Calculated properties

formula & space group & case & method & remark & result & experiment \\
\hline
Co$_{4}$NiAl$_{5}$ & P4/m & (001) plane strained biaxially by -3.6% & PW91 & - & density of electronic states g(E) within roughly 0.2 eV on either side of the Fermi level 0.514 states/eV per atom; maximum site-projected spin moment 0.000 μ_B & - \\
CoTiO$_{2}$Br$_{2}$ & - & ultrathin sheet, +2% in-plane uniaxial strain perpendicular to the shortest lattice vector, other dimensions fixed & LDA & - & density of electronic states g(E) within roughly 0.2 eV on either side of the Fermi level 0.638 states/eV per atom; spin polarization P close to the Fermi level -85.61 %; maximum site-projected spin moment 2.387 μ_B & - \\
CsCl-type PdAl & - & - & GGA-PBE & doubtful: the cell isn't fully relaxed & compression modulus 154 GPa & - \\
LiSbS2 & Pmmm & at 4 GPa & PET-OMat-S (machine-learned potential) & - & V/N 21.1 A^3/atom & - \\
HfZrI$_{4}$Cl$_{4}$ & P2 & - & PBE+D3(BJ) & - & V/N 34.3 A^3/atom & - \\
PtPd$_{2}$Ni$_{3}$Si$_{3}$ & Amm2 & - & r²SCAN+rVV10 & - & density of electronic states g(E) within roughly 0.2 eV on either side of the Fermi level 0.239 states/eV per atom & - \\
Hg$_{3}$SeTe$_{2}$ & I-4m2 & - & GGA-PBEsol & doubtful & V/N 32.7 A^3/atom & - \\
Cs2BaSnI6 & P4/m & -0.5% biaxial strain in the (001) plane & PET-MAD-S 1.6 (machine-learned potential) & - & V/N 51.3 A^3/atom & - \\
Sr$_{3}$Te$_{2}$O$_{9}$ & R-3c & - & HSE06@PBE & - & calculated band gap E$_{g}$ 4.15 eV & - \\
LiBiTi$_{2}$O$_{6}$ & P4/mmm & - & MACE-MPA-0 (machine-learned potential) & - & ΔH$_{f}$ -2.49 eV atom⁻¹ & - \\
PaOBr$_{3}$ & C2/m & shear strain of +1.2% between the [100] and [010] directions & CHGNet 0.3.0+D3(BJ) (machine-learned potential) & - & lowest zone-centre optic mode frequency (negative when imaginary) 21.70 cm^-1 & - \\
Ca$_{6}$MnN$_{5}$ & P6$_{3}$/mcm & collinear AFM, moments changing sign from one (0001) plane to the next & HSE06 & - & net spin moment 0.00 μB/atom & - \\
GaAl$_{5}$As$_{6}$ & Cm & - & GLLB-SC & - & hole effective mass m$_{h}$* harmonically averaged over directions 0.254 m_0 & - \\
HgF$_{2}$ & P4$_{2}$/mnm & - & PBEsol+D3 & doubtful: it relaxed to a cell whose proportions differ from the given one's by over 8% & V/N 16.1 A^3/atom & HgF2 (Fm-3m): volume 14.17 Å³/atom (diffraction) \\
Ho$_{5}$Co$_{21}$B$_{4}$ & P6/mmm & - & GGA-PBE & - & V/N 12.6 A^3/atom & - \\
Hf$_{3}$VSe$_{8}$ & - & ultrathin sheet, biaxial in-plane strain ε = +0.8% & revPBE & doubtful & E$_{vac}$ − E$_{F}$ 5.13 eV & - \\